DFT results

| Compound | Space group | Case | Method | Remark | Result | expt. |
|---|---|---|---|---|---|---|
| rhombohedral Ba2BiTaO6 | - | Ni_Bi, 1/4 substitution | optB88-vdW | doubtful: the moment doesn't fit the electron count, so bands are partly filled on this k-mesh | theoretical largest eigenvalue gap in the neighborhood of the Fermi level 1.431 eV; theoretical electronic gap between occupied and empty levels 0.000 eV | Ba2BiTaO6 (R-3): band gap = 3.2 eV (film, 40 nm, optical absorption) |
| Cs2SnCl4Br2 | I4/mmm | neutral Cs_i, calculated in a cell of 36 atoms | DFT-HSE06 | doubtful: the moment doesn't fit the electron count, so bands are partly filled on this k-mesh | theoretical largest eigenvalue gap in the neighborhood of the Fermi level 2.811 eV; theoretical electronic gap between occupied and empty levels 0.000 eV; net magnetic moment of the simulation cell (spin only) 0.750 Bohr magnetons; maximum site-projected spin moment 0.108 Bohr magnetons | - |
| Y3Sc3In2N8 | P2/m | P substituting for N (next to 1 In, 2 Sc and 3 Y), 1 in 16 | HSEsol | - | theoretical largest eigenvalue gap in the neighborhood of the Fermi level 1.170 eV; theoretical electronic gap between occupied and empty levels 1.170 eV | - |
| Cd2Hg2ZnS5 | Cm | - | DD-r2SCANH | - | theoretical largest eigenvalue gap in the neighborhood of the Fermi level 1.728 eV; theoretical electronic gap between occupied and empty levels 1.728 eV | - |